Rb2Li2SnO4 (P-1) was studied in r2SCAN, where its formation enthalpy equals -1.82 eV per atom.

Within r2SCAN, vanadium(V) oxide (V2O5) (C222_1) is found to have a cell volume per atom of 9.9 A^3/atom. In the lab, V2O5 (Pmmn) shows a volume of 12.65 Å³/atom (diffraction).

Within r2SCAN+rVV10, TcOCl2 (Immm) is found to have a cell volume per atom of 18.5 A^3/atom.

Within r2SCAN, Cs3PbO3I (P63/m) is found to have a cell volume per atom of 33.9 A^3/atom.